crystal	symmetry	system	method	cell volume per atom [Å^3/atom]	measured
Ga2CO	#187	-	PBE	12.0	-
ZrHfGeN	#160	uniaxial [0001] strain of -1.5%	PET-OMat-S (machine-learned potential)	15.8	-
tantalum vanadium sulfide (TaVS5)	#6	external pressure of 7.5 GPa	LDA	16.4	-
AgCrS2	R3m	-	PBE	18.4	volume 17.93 Å³/atom (4 K, diffraction)